vdW-DF-cx run on orthorhombic strontium plumbate finished: volume = 14.8 Å³/atom [measured: volume = 14.54 Å³/atom (diffraction)]
MS2 run on beta-cobalt aluminide finished: volume = 11.4 Å³/atom